First-principles data

AuNi6Pt in P4/mmm (biaxial ε_∥ = -1.5%, (001) plane) was studied in SevenNet-0 (machine-learned potential), where its energy relative to the unstrained cell equals 2.510 meV/atom and its mean in-plane stress, positive in tension equals -2.239 GPa. Within LDA, C6H5FN2S2 in P21/c (remark: doubtful) is found to have an electron effective mass of 2.69 m_e. S8Ta2TiV in P2/m was studied in HSE06+D3(BJ) (remark: doubtful: it includes the strain energy of another functional's geometry), where its formation energy equals -1.34 eV/atom. AtNZr in Pmmn was studied in rev-vdW-DF2, where its theoretical smallest direct gap equals 0.720 eV. InPo2Sc in P-3m1 was studied in r2SCAN, where its density equals 7.108 g/cm³, its mean distance to the nearest neighbour equals 3.152 Å, its lattice constant a equals 4.331 Å, its lattice constant c equals 8.307 Å and its mean distance from the Po site to its 3 nearest neighbours equals 3.042 Å. Within MACE-MPA-0+D3(BJ) (machine-learned potential), C18H15NO2 in P21 is found to have a volume of 9.7 Å³/atom. Experiment gives it a volume of 9.53 Å³/atom (193 K, diffraction). Within PET-OMat-S+D3(BJ) (machine-learned potential), AsCuSeTe in R-3m is found to have an elastic constant C44 of 15.07 GPa and a Poisson's ratio (Hill average) of 0.325. Within GFN1-xTB (tight binding), MoNb2ReSe8 in P3m1 (biaxial ε_∥ = -2%, (0001) plane) (remark: doubtful: it relaxed to a cell whose proportions differ from the given one's by over 8%) is found to have a density of states within about 0.4 eV of the Fermi level of 0.757 states/eV per atom, an energy relative to the unstrained cell of 5.187 meV/atom and a mean in-plane stress, positive in tension of -2.293 GPa. Within PET-OMAD-S (machine-learned potential), β-SiZr in Cmcm (uniaxial strain ε = +2.25% along [100]) is found to have a volume of 17.5 Å³/atom. As measured, unstrained SiZr (Cmcm) has a volume of 17.49 Å³/atom (diffraction). Within PBEsol+DMFT, Ti4C5 in I4/m is found to have a largest lasting moment of a d shell in the paramagnet of 0.000 μB, a largest instantaneous moment of a d shell of 1.474 μB and a mass enhancement of the quasiparticles of 1.022. Within r2SCANh, Ge7Se6Te in C2/m is found to have a theoretical band gap of 0.35 eV. Within r2SCAN, Ta7W in Cmmm (uniaxial strain ε = +1% along [100]) is found to have a longest distance from W to its first shell of neighbours of 2.806 Å and a mean transverse strain of -0.386 %.